Mn-Fe-Ni-Pt compound MnFeNi4Pt2 (space group P-4m2) / GGA-PBE / net moment 1.24 μB per atom
Ba2SnO4 (space group I4/mmm), Ge substituting for Sn, 1 in 5 / HSE06@PBE / calculated widest gap near the Fermi level 3.836 eV / calculated gap between filled and empty levels 3.836 eV
Y2Sc3N5 (yttrium scandium nitride) (space group C2/m), (100) facet, 9.5-Å-thick slab / GGA-PBEsol / mean distance to the nearest neighbour 2.135 Å / distance between the film's outermost nuclei 8.207 Å / shortest distance between two atoms 1.989 Å
InGaN2 (indium gallium nitride) (space group P4/mmm) / MACE-MPA-0 (machine-learned potential) / volume 11.5 Å³ per atom
BaHCl (space group P4/nmm), neutral H vacancy, 24-atom cell / GGA-PBEsol / mean outward shift of the defect site's first shell of neighbours 0.028 Å / largest shift of a host atom 0.029 Å
GeS2Se2Si (space group P1), Br_Se center, substitution level 1/12 / r²SCAN / net spin moment of the cell 1 μB / largest spin moment on one atom 0.243 μB
cryolite-type Cl6Na3Sc, (010) facet, 3.6-Å-thick slab / GGA-PBE / surface energy 0.33 J/m²
Ti2P (titanium phosphide) (space group P-62m) / LDA / density of states within about 0.4 eV of the Fermi level 0.763 states/eV per atom
AlBMo MAB phase, (001) facet, 6.2-Å-thick slab / r²SCAN / density of states within about 0.2 eV of the Fermi level 0.658 states/eV per atom
Y-Ga compound YGa2 (space group P6/mmm), (11-20) facet, 8.5-Å-thick slab / optB88-vdW / work function 4.22 eV
B1 GdN, (001) facet, 19.9-Å-thick slab / GGA-PBE / calculated band gap 0.00 eV [experimental value: GdN (Fm-3m): band gap = 0.95 eV (film, 95 nm, optical absorption)]
AsIn3NP (space group P3m1), C_N center, substitution level 1/4 / GGA-PBE / lattice constant a 4.011 Å / lattice constant c 10.20 Å / mean distance from the doped site to its 4 nearest neighbours 2.302 Å / change in volume per atom -0.308 %
CuAlCr4S8 (copper aluminum chromium sulfide) (space group I-4m2) / GGA-PBE / calculated gap between filled and empty levels 0.059 eV / calculated widest gap near the Fermi level 0.226 eV
Cd5S3Se2 (space group Cm), (010) surface, 8.5 Å film / vdW-DF-cx / electron affinity 4.18 eV
CN2Nb2Ta (space group P-6m2), vanadium at the Nb position, substitution level 1/8 / GGA-PBEsol / substitution energy 0.40 eV
ScIn3O6 (scandium indium oxide) (space group R3) / r2SCAN0 / calculated band gap 4.83 eV
Ca-Li compound CaLi2 (space group I4/mmm), (100) facet, 5.7-Å-thick slab / GGA-PBEsol / mean distance to the nearest neighbour 3.215 Å / distance between the film's outermost nuclei 4.088 Å / shortest distance between two atoms 3.104 Å
CdZn2S3 (cadmium zinc sulfide) (space group P3m1), In_Cd center (site 2 of 2), substitution level 1/6 / GGA-PBEsol / lattice constant a 3.880 Å / lattice constant c 19.45 Å / mean distance from the doped site to its 4 nearest neighbours 2.538 Å / change in volume per atom 0.974 %
orthorhombic CaTiO3 (space group Pnma), (100) surface, 10.9 Å film / GGA-PBEsol / ionization potential 6.43 eV
AlB2P3 (space group P3m1), (11-20) facet, 3.4-Å-thick slab / HSEsol / calculated band gap 2.30 eV
9R Li, (11-20) facet, 4.6-Å-thick slab / vdW-DF-cx / surface energy 0.58 J/m²
MgCdAsCl (space group P3m1), (11-20) surface, 4.4 Å film / PBEsol+D3 / electron affinity 3.97 eV
NbC (space group F-43m), (110) surface, 6.8 Å film / PW91 (remark: doubtful: it includes the strain energy of another functional's geometry) / surface energy 1.91 J/m² [experimental value: NbC (Fm-3m): mean surface energy = 2.35 J/m²]
Ca3OSi (space group Imma), neutral O_i center, calculated in a cell of 30 atoms / GGA-PBE / calculated widest gap near the Fermi level 0.285 eV / calculated gap between filled and empty levels 0.285 eV [experimental value: undoped Ca3OSi (Imma): band gap = 0.87 eV (powder, diffuse reflectance)]
WMoSi4 (tungsten molybdenum silicide) (space group Pmmn), (010) facet, 15.7-Å-thick slab / PET-OMat-S (machine-learned potential) / surface energy 2.19 J/m²
Fe-Ir compound FeIr3 (space group Pm-3m), (111) facet, 6.5-Å-thick slab / GGA-PBEsol (remark: doubtful) / surface energy 2.77 J/m²
Co-Au-Ag-Ga compound CoAuAgGa (space group P4mm) / PET-OMat-S (machine-learned potential) / elastic constant C44 44.19 GPa / Poisson's ratio (Hill average) 0.385 / longitudinal speed of sound in a polycrystal 3.575 km/s / transverse speed of sound in a polycrystal 1.546 km/s / elastic Debye temperature 209.7 K
Co-Ag-Cu compound CoAg2Cu (space group C2/m) / EAM (force field) / volume 14.6 Å³ per atom
Al3In2Mg3O12Sc (space group Cm) / r²SCAN / density 4.449 g/cm³ / mean distance to the nearest neighbour 1.934 Å / lattice constant a 5.662 Å / lattice constant b 9.806 Å / lattice constant c 8.553 Å / β of the conventional cell 102.7 °
Fe-Pd compound FePd (space group R-3m) / GGA-PBE / density of states within about 0.2 eV of the Fermi level 0.936 states/eV per atom / mean Fermi velocity 3.625 10⁵ m/s / spin polarisation near the Fermi level -69.98 % / largest spin moment on one atom 3.008 μB [experimental value: FePd (P4/mmm): ordered moment = 3.01 μB (powder, for Fe, neutron diffraction at room temperature)]
AsGa2InP2 (space group Imm2) / GGA-PBE / calculated smallest direct gap 0.470 eV
SSe5Ti2Zr (space group P3m1), neutral v_S center, 36 atoms per supercell, pure elements as reference / PBE+D3(BJ) / defect formation energy 3.76 eV